Simulation summary

compound	space group	experiment	theory	V/N [Å^3/atom]
AuAsO₄	I4̄, no. 82	-	vdW-DF3-opt2	14
CsNpCuS₃	Cmcm, no. 63	volume 25.55 Å³/atom (100 K, diffraction)	MACE-MPA-0 (machine-learned potential)	27
TaNbCN	P3m1, no. 156	-	MACE-MPA-0 (machine-learned potential)	11
Rh₂Pt₄In₃Sn₅	Pm, no. 6	-	r2SCAN	21